Crystal & Symmetry & Theory & Remark & Result & measured \\
\hline
Ag2CuS4Te & I-4, #82 & r²SCAN & - & volume 22.9 A^3/atom & - \\
InRh2W & P4/mmm, #123 & r²SCAN & - & magnitude of e²qQ/h at the In site 87.1 MHz; highest ν_NQR(In) 14.5 MHz & - \\
Ir3Si2Y & P6/mmm, #191 & r²SCAN & - & optical dielectric constant (real part, 633 nm) 6.1; absorptive part ε2 of the complex permittivity for 633 nm light 14 & - \\
CClNaO2 & C2/m, #12 & r²SCAN & - & calculated Eg (direct) 5.30 eV & - \\
Na2CePuSe4 & P2/m & r2SCAN+rVV10 & - & crystal density 5.76 g/cm^3 & - \\
Ni5PdSbTe2 & I4mm, #107 & r²SCAN & - & formation energy per atom -0.18 eV per atom & - \\
CaAgScTe3 & P21/m & r2SCAN+rVV10 & - & tellurium 5p occupation number per atom 4.9; VBM-referenced center of mass of the occupied Te 5p partial DOS -2.62 eV & - \\
bixbyite O3Y2 & - & r²SCAN & - & K/μ 2.25; longitudinal sound velocity vL 6.87 km s⁻¹; transverse acoustic velocity 3.63 km s⁻¹; Debye-averaged speed of sound 4.06 km s⁻¹; θD 490 K; minimum lattice thermal conductivity κ_min 1.3 W/(m·K) & longitudinal speed of sound = 6.88 km/s (at room temperature, by a pulse-echo method, on a polycrystal), transverse speed of sound = 3.712 km/s (polycrystal, 99.7% dense, ultrasonic), Debye temperature = 465 K (cubic, single crystal) \\
Hf6InZn5 & Immm, #71 & r²SCAN & - & hafnium 5d occupation number per atom 3.5; centre of gravity of the occupied Hf 5d states with respect to the Fermi energy -1.90 eV; zinc 3d occupation number per atom 9.9; centre of gravity of the occupied Zn 3d states with respect to the Fermi energy -7.35 eV; indium 5s occupation number per atom 1.1; centre of gravity of the occupied In 5s states with respect to the Fermi energy -6.59 eV & - \\
CoO5Ti2 & C2/c, #15 & r2SCAN+U & - & E_hull 25 meV per atom; crystal density 4.58 g/cm^3 & - \\
CsCmO2 & P63/mmc, #194 & r²SCAN & - & E_hull 0.0 meV per atom; cohesive energy (E_coh) 5.21 eV per atom; crystal density 8.65 g/cm^3; M_tot 0.00 μB per formula unit; formation enthalpy with spin-orbit coupling -2.664 eV per atom & - \\
Au2F8Fe & P21/c, #14 & HSE & - & calculated single-spin-channel band gap 3.45 eV & - \\
Zr6Zn23As & Fm-3m & r²SCAN & - & volume 15.4 A^3/atom & - \\
KN2Pa & R-3m, #166 & r2SCAN shifted to the HSE06 gap & - & refractive index for 589 nm light polarised normal to the c axis 2.61; refractive index for 589 nm light polarised parallel to the c-axis 2.18 & - \\
C2F5LaN4Sr3 & Cm, #8 & r²SCAN & - & E_hull 0.0 meV per atom; cohesive energy (E_coh) 5.80 eV per atom; crystal density 4.44 g/cm^3 & - \\
AlCu4La & P-6m2, #187 & r²SCAN & - & NN Cu–Cu separation 2.51 Å; minimum Cu–Al interatomic distance 2.52 Å; minimum La–Cu interatomic distance 3.07 Å & - \\
LaNi2P2Sr & P-3m1, #164 & r²SCAN & metallic, and in good metals electrons carry most of the heat & K/μ 1.97; longitudinal sound velocity vL 5.30 km s⁻¹; transverse acoustic velocity 2.91 km s⁻¹; Debye-averaged speed of sound 3.25 km s⁻¹; θD 359 K; minimum lattice thermal conductivity κ_min 0.85 W/(m·K) & - \\
Mg14TiCu & P-6m2 & r²SCAN & - & volume scaling exponent of the magnetic moment 0.83; modulus of hydrostatic compression 44.6 GPa & - \\
BeTe2Zn & Pmc21, #26 & r2SCAN+rVV10 & - & effective hole mass parallel to a 0.26 m_0; m*h,b 0.99 m_0; hole effective mass along the c axis 1.0 m_0 & - \\
As2CrCsO7 & P21/c, #14 & r2SCAN+U & - & avg. spin mag. moment per Cr (own + induced) 3 μ_B & - \\
Cu2GdSi2 & I4/mmm, #139 & r²SCAN & - & reflectance (λ = 450 nm) 49 %; reflectance (λ = 550 nm) 47 %; reflectance (λ = 633 nm) 50 %; reflectance (λ = 650 nm) 50 % & - \\
Ga2O7Pt2 & Fd-3m, #227 & r²SCAN & - & m*_DOS (electrons) 2.3 m_0; effective density of states in the conduction band at 300 K 8.5e+19 cm⁻³; energy separation to the next conduction band 0.15 eV; hole effective mass 3.4 m_0; hole density-of-states effective mass 6.2 m_0; effective density of states at the valence band edge at 300 K 3.8e+20 cm⁻³ & - \\
Ba2H6Pt & Cmce, #64 & r²SCAN & - & G 22.0 GPa; Young's modulus E 55.6 GPa; Poisson's ratio 0.26; crystal density 6.07 g/cm^3; modulus of hydrostatic compression 38.9 GPa; universal elastic anisotropy index 0.23 & - \\
AuLi2NpO6 & C2/m, #12 & r2SCAN shifted to the HSE06 gap & - & long-wavelength refractive index 2.28; electronic dielectric constant 5.22; refractive index n (λ = 589 nm) 2.48; double refraction at long wavelengths 0.295; birefringence at 589 nm 0.434; threshold energy for direct absorption of 1 per micrometer 2.30 eV & - \\
F3Sb & P212121, #19 & r²SCAN & - & stiffness coefficient c11 20.5 GPa; stiffness coefficient c12 4.2 GPa; stiffness coefficient c13 8.9 GPa; stiffness coefficient c22 28.8 GPa; stiffness coefficient c23 6.8 GPa; stiffness coefficient c33 35.7 GPa & - \\
InO3RbSr & Cmcm, #63 & r²SCAN & - & ⟨q_Bader⟩(Rb) 0.82 e; ⟨q_Bader⟩(Sr) 1.56 e; ⟨q_Bader⟩(In) 1.82 e; ⟨q_Bader⟩(O) -1.40 e & - \\
BaCdCu2F8 & I422, #97 & r2SCAN+U & - & magnitude of e²qQ/h at the Cu site 81.3 MHz; highest ν_NQR(Cu) 40.7 MHz; Vzz(Cd) 1.19 ×10²¹ V/m²; EFG asymmetry (Cd) 0.00; Vzz(F) 9.27 ×10²¹ V/m²; EFG asymmetry (F) 0.45 & - \\
CoMn3Ti4 & P4/mmm, #123 & r²SCAN & - & Vzz(Co) -2.28 ×10²¹ V/m²; EFG asymmetry (Co) 0.00; magnitude of e²qQ/h at the Co site 23.2 MHz; highest ν_NQR(Co) 4.96 MHz & - \\
Br8In4K3 & C2/m, #12 & r2SCAN+rVV10 & - & minimum In–Br interatomic distance 2.93 Å; minimum K–Br interatomic distance 3.23 Å & - \\
In4MgNi & I4/mcm, #140 & r²SCAN & - & stiffness coefficient c11 97.5 GPa; stiffness coefficient c12 40.3 GPa; stiffness coefficient c13 48.1 GPa; stiffness coefficient c33 100 GPa; stiffness coefficient c44 21.8 GPa; stiffness coefficient c66 26.4 GPa & - \\
O8P2SnZr & C2/m, #12 & r²SCAN & - & volume 14.0 A^3/atom & - \\
InIr2La2 & Immm, #71 & r²SCAN & - & formation energy per atom -0.74 eV per atom & - \\